1. Sr3AlO (Pm-3m): r2SCAN average DOS within approximately ±0.2 eV of the Fermi level 0.890 states/eV per atom
2. Heusler MnNi2Al: PBEsol average DOS within approximately ±0.2 eV of the Fermi level 0.677 states/eV per atom, mean Fermi velocity ⟨vF⟩ 4.257 10⁵ m/s, spin polarisation near the Fermi level -32.80 %, maximum local spin moment 3.251 μ_B
3. trigonal Mg4Bi (#164): r2SCAN (remark: doubtful) average DOS within approximately ±0.2 eV of the Fermi level 0.427 states/eV per atom
4. tetragonal PtNi2Ga (#119): rMS-RPBEl average DOS within approximately ±0.2 eV of the Fermi level 0.957 states/eV per atom, mean Fermi velocity ⟨vF⟩ 2.667 10⁵ m/s, spin polarisation near the Fermi level -66.42 %, maximum local spin moment 0.573 μ_B
5. YCoIn5 (P4/mmm): r2SCAN+rVV10 average DOS within approximately ±0.2 eV of the Fermi level 0.322 states/eV per atom
6. InAlSe2Te (Cm), -1.6% biaxial strain in the (001) plane: HSE06+D3(BJ) average DOS within approximately ±0.2 eV of the Fermi level 0.057 states/eV per atom, strain energy per atom 5.232 meV atom⁻¹, direction-averaged in-plane stress σip (positive for tension) -2.219 GPa
7. tetragonal AlMoPt6 (#123): HSE12 average DOS within approximately ±0.2 eV of the Fermi level 0.452 states/eV per atom
8. tetragonal Y3RuZn2 (#123): PBEsol+SOC average DOS within approximately ±0.2 eV of the Fermi level 0.806 states/eV per atom
9. cubic LuCo4Au (#216): PBEsol (remark: doubtful) average DOS within approximately ±0.2 eV of the Fermi level 1.325 states/eV per atom
10. tetragonal MoTiAl2 (#123): r2SCAN+SOC average DOS within approximately ±0.2 eV of the Fermi level 0.575 states/eV per atom
11. rhombohedral Sc2CS (#166), lattice parameters set to Sc2NS values: r2SCAN-L average DOS within approximately ±0.2 eV of the Fermi level 0.053 states/eV per atom
12. In2Ga2N3Sb (R3m), at 8 GPa: r2SCAN average DOS within approximately ±0.2 eV of the Fermi level 0.125 states/eV per atom
13. orthorhombic Sr2YScNi4Zn2 (#21), lattice parameters set to Sr2YScPt4Zn2 values: HSE06 average DOS within approximately ±0.2 eV of the Fermi level 0.487 states/eV per atom
14. cubic FeNi7 (#225), lattice parameters set to FePd7 values: r2SCAN+rVV10 average DOS within approximately ±0.2 eV of the Fermi level 1.151 states/eV per atom, spin polarisation near the Fermi level -67.36 %, maximum local spin moment 3.458 μ_B
15. hexagonal Mo4ZnGaC2 (#187): PBEsol average DOS within approximately ±0.2 eV of the Fermi level 0.523 states/eV per atom, Voigt–Reuss–Hill shear modulus 112.5 GPa, polycrystalline Young's modulus (Hill) 285.4 GPa, second-order elastic constant C11 342.4 GPa, second-order elastic constant C12 97.21 GPa, second-order elastic constant C13 165.8 GPa
16. tetragonal LaTaNbAu2 (#119): optB88-vdW average DOS within approximately ±0.2 eV of the Fermi level 1.257 states/eV per atom
17. cubic Zr3Ga (#223), lattice parameters set to Ti3Ga values: HSE06 average DOS within approximately ±0.2 eV of the Fermi level 0.774 states/eV per atom
18. tetragonal copper(I) fluoride (#139): v2-sregTM average DOS within approximately ±0.2 eV of the Fermi level 0.492 states/eV per atom, mean Fermi velocity ⟨vF⟩ 2.041 10⁵ m/s, spin polarisation near the Fermi level -62.04 %, maximum local spin moment 0.092 μ_B
19. monoclinic Pt2SSe3 (#8): MS-PBEl average DOS within approximately ±0.2 eV of the Fermi level 0.055 states/eV per atom
20. tetragonal Ta2NbPd (#123): r2SCAN+SOC average DOS within approximately ±0.2 eV of the Fermi level 0.908 states/eV per atom, mean Fermi velocity ⟨vF⟩ 3.601 10⁵ m/s
21. tetragonal dicobalt boride (#140), under 8 GPa pressure: r2SCAN average DOS within approximately ±0.2 eV of the Fermi level 0.496 states/eV per atom, spin polarisation near the Fermi level -50.94 %, maximum local spin moment 1.411 μ_B; vs expt.: Co2B (tetragonal CuAl2-type, I4/mcm) at ambient pressure: ordered moment = 0.8 μB (for Co)
22. YMn2SiP (I4mm): r2SCAN+rVV10 average DOS within approximately ±0.2 eV of the Fermi level 0.316 states/eV per atom, spin polarisation near the Fermi level 6.68 %, maximum local spin moment 2.231 μ_B
23. ScAl2Si (I-4m2): HSE06 average DOS within approximately ±0.2 eV of the Fermi level 0.274 states/eV per atom, mean Fermi velocity ⟨vF⟩ 7.782 10⁵ m/s
24. rhombohedral TiZrVSe6 (#146): rVV10 average DOS within approximately ±0.2 eV of the Fermi level 0.546 states/eV per atom, spin polarisation near the Fermi level 74.76 %, maximum local spin moment 1.232 μ_B
25. hexagonal ScAgGa (#187), uniaxially strained by -0.75% along [1-100]: rSCAN average DOS within approximately ±0.2 eV of the Fermi level 0.673 states/eV per atom, mean Fermi velocity ⟨vF⟩ 4.418 10⁵ m/s, strain energy per atom 0.556 meV atom⁻¹, applied uniaxial stress (σ > 0 for tension) -1.151 GPa
26. tetragonal Cs2ZnF5 (#123), ε_biax = -2% in the (001) plane: r2SCAN (remark: doubtful: the average over energy may be far from the value at the Fermi level itself, and can even change the other way) average DOS within approximately ±0.2 eV of the Fermi level 0.849 states/eV per atom
27. hexagonal TaCu2 (#194): HISS+SOC average DOS within approximately ±0.2 eV of the Fermi level 0.469 states/eV per atom
28. AgAl5 (C2/m): HSE12s average DOS within approximately ±0.2 eV of the Fermi level 0.367 states/eV per atom
29. orthorhombic nickel digermanide (#58): WC average DOS within approximately ±0.2 eV of the Fermi level 0.377 states/eV per atom
30. tetragonal CaAu2AlS4 (#121): HSEsol+SOC average DOS within approximately ±0.2 eV of the Fermi level 0.236 states/eV per atom
31. rhombohedral V2SbS (#160): r2SCAN average DOS within approximately ±0.2 eV of the Fermi level 1.107 states/eV per atom, mean Fermi velocity ⟨vF⟩ 2.496 10⁵ m/s, ħω_p (directional average) 3.830 eV, Drude plasma frequency for light polarized in the basal plane 4.240 eV, free-carrier plasma energy in the c direction 2.836 eV, bulk resistivity × MFP, directional mean 10.10 10⁻¹⁶ Ω m²
32. orthorhombic InBPSb (#25): LDA average DOS within approximately ±0.2 eV of the Fermi level 0.255 states/eV per atom